{"compound": "rhombohedral CdHg4Zn3Se8", "space_group": "R3m", "method": "r²SCAN", "formation enthalpy [eV per atom]": -0.51}
{"compound": "CsLuSTe", "space_group": "R3m", "method": "GGA-PBEsol", "incompressibility [GPa]": 38}
{"compound": "orthorhombic AlB4N5", "space_group": "Imm2", "method": "r²SCAN", "wavenumber of the lowest-lying optical phonon at the Brillouin zone centre (negative if imaginary) [cm⁻¹]": 307.1, "orientation-averaged phonon thermal conductivity at 300 K [W m⁻¹ K⁻¹]": 188.6, "average lattice thermal conductivity of the isotopically pure crystal at 300 K [W m⁻¹ K⁻¹]": 215.9}
{"compound": "YInSe3", "space_group": "R3m", "method": "HSE06+D3(BJ)", "calculated lowest direct bandgap [eV]": 1.564, "directionally averaged hole effective mass (harmonic mean) [m_0]": 0.581}
{"compound": "tetragonal Zn2Be3Te5", "space_group": "I-4m2", "method": "B3PW91", "calculated band gap [eV]": 3.12}
{"compound": "cubic YPd2Sn", "space_group": "Fm-3m", "method": "r²SCAN+rVV10", "V/N [A^3/atom]": 19.0, "experimental value": "volume = 18.96 Å³/atom (diffraction)"}
{"compound": "rhombohedral Gd2Ru3Pt", "space_group": "R-3m", "method": "GGA-PBEsol", "single-crystal elastic constant C13 [GPa]": 117.6, "single-crystal elastic constant C33 [GPa]": 282.6, "single-crystal elastic constant C44 [GPa]": 71.31, "largest on-site spin moment [μ_B]": 7.025, "isotropic Poisson ratio (VRH)": 0.353, "polycrystalline longitudinal sound velocity [km s⁻¹]": 4.517}
{"compound": "orthorhombic Ga2Al2In3P7", "space_group": "Imm2", "method": "PBE0", "V/N [A^3/atom]": 22.5}
{"compound": "Cs2Na2OAt2", "space_group": "I4/mmm", "method": "PBE0", "incompressibility [GPa]": 11}
{"compound": "tetragonal LaCoBN", "space_group": "P4/nmm", "method": "GGA-PBEsol", "formation enthalpy [eV per atom]": -1.04}
{"compound": "CdI2-type ZrTe2", "system": "under uniaxial strain of +3% in the [11-20] direction", "method": "HSE06+D3(BJ)", "calculated band gap [eV]": 0.00}
{"compound": "tetragonal In4GeS3", "space_group": "I4/mmm", "method": "HSE", "density of states within about 0.2 eV of the Fermi energy [states/eV per atom]": 0.229, "isotropic shear modulus μ (Hill approximation) [GPa]": 35.51, "Hill-averaged Young's modulus [GPa]": 90.40, "single-crystal elastic constant C11 [GPa]": 119.7, "single-crystal elastic constant C12 [GPa]": 38.23, "single-crystal elastic constant C13 [GPa]": 38.55}
{"compound": "monoclinic Cs2SrSn2S4", "space_group": "C2/m", "method": "r²SCAN", "formation enthalpy [eV per atom]": -1.30}
{"compound": "orthorhombic MgSnO3", "space_group": "Pnma", "method": "DD-r²SCANH", "calculated band gap [eV]": 5.28, "experimental value": "MgSnO3 (phase not stated): optical gap = 3.38 eV (film, direct allowed, spray-deposited from 1:1 Mg:Sn solution, annealed at 500 C, Tauc plot)"}
{"compound": "cubic CsVF3", "space_group": "Pm-3m", "method": "GGA-PBEsol", "incompressibility [GPa]": 77}
{"compound": "tetragonal BaZn2AgSi", "space_group": "I4mm", "system": "constrained to the BaMg2AgSi lattice", "method": "r²SCAN", "density of states within about 0.2 eV of the Fermi energy [states/eV per atom]": 0.412, "intraband plasma frequency ω_p (isotropic average) [eV]": 4.442, "in-plane Drude plasma frequency [eV]": 4.481, "unscreened plasma frequency along c [eV]": 4.363, "mean ρ_0 × λ over crystal directions [10⁻¹⁶ Ω m²]": 17.32, "basal-plane ρλ [10⁻¹⁶ Ω m²]": 16.08}
{"compound": "Na2ThP2", "space_group": "P-3m1", "method": "LDA+SOC", "V/N [A^3/atom]": 23.3}
{"compound": "SiGe", "space_group": "P-6m2", "system": "+2.4% shear strain between [0001] and [11-20]", "method": "HSE", "calculated band gap [eV]": 0.91, "experimental value": "Si0.5Ge0.5 (alloy, amorphous): optical gap = 1.45 eV (film, hydrogenated a-Si,Ge:H, about 50 at.% Ge, glow discharge, Tauc plot)"}
{"compound": "orthorhombic SrCO3", "space_group": "Imm2", "method": "rMS-RPBEl", "formation enthalpy [eV per atom]": -2.14, "experimental value": "SrCO3 (Pnma): formation enthalpy = -1220.1 kJ/mol (298 K)"}
{"compound": "tetragonal Nb2Ni4Al3Ge3", "space_group": "I4/mmm", "system": "under 10 GPa", "method": "HISS", "V/N [A^3/atom]": 12.5}
{"compound": "rhombohedral Cd3HgSb4As4", "space_group": "R3m", "method": "MACE-MPA-0 (machine-learned potential)", "formation enthalpy [eV per atom]": 0.09}
{"compound": "orthorhombic Rb2PdF3Cl", "space_group": "Amm2", "method": "HISS", "remark": "doubtful", "directionally averaged hole effective mass (harmonic mean) [m_0]": 3.472}
{"compound": "trigonal CsRb2At3", "space_group": "P-3m1", "system": "biaxially strained by -0.5% in the (0001) plane", "method": "rSCAN", "energy relative to the unstrained structure [meV atom⁻¹]": 0.101, "average in-plane stress (σ_xx + σ_yy)/2 (tensile > 0) [GPa]": -0.055}
{"compound": "monoclinic YRhNi2", "space_group": "C2/m", "method": "r²SCAN", "magnetic moment [μB per atom]": 0.28}
{"compound": "rhombohedral Ga4Al3P3Sb4", "space_group": "R3m", "method": "r²SCAN", "cell length a [Å]": 4.146, "cell length c [Å]": 71.23, "volumetric mass density [g/cc]": 4.416, "mean NN distance [Å]": 2.474}
{"compound": "hexagonal SrZn2Ga3", "space_group": "P6/mmm", "method": "vdW-DF3-opt1", "formation enthalpy [eV per atom]": -0.27}
{"compound": "rhombohedral LaCuAs2", "space_group": "R-3m", "method": "GGA-PBEsol", "formation enthalpy [eV per atom]": -0.58}
{"compound": "orthorhombic Ba3GeS3O2", "space_group": "Cmm2", "method": "r²SCAN", "V/N [A^3/atom]": 26.4}
{"compound": "rhombohedral graphite (C)", "space_group": "R-3m", "system": "-1.6% biaxial strain in the (0001) plane", "method": "rev-vdW-DF2", "V/N [A^3/atom]": 8.4, "experimental value": "unstrained C (R-3m): volume = 8.74 Å³/atom (diffraction)"}
{"compound": "tetragonal ScGa4N5", "space_group": "I-4m2", "system": "constrained to the ScAl4N5 lattice", "method": "r²SCAN", "calculated lowest direct bandgap [eV]": 2.797}
{"compound": "orthorhombic ZrCu2Ni2Ga", "space_group": "Imm2", "method": "GGA-PBEsol", "remark": "doubtful: the cell and its end members may not have kept one structure", "mixing energy relative to ZrNi4Ga and ZrCu4Ga in the F-43m structure [meV atom⁻¹]": -19.04}
{"compound": "trigonal Sn2MoS3Te3", "space_group": "P3m1", "method": "r²SCAN+rVV10", "wavenumber of the lowest-lying optical phonon at the Brillouin zone centre (negative if imaginary) [cm⁻¹]": 15.93}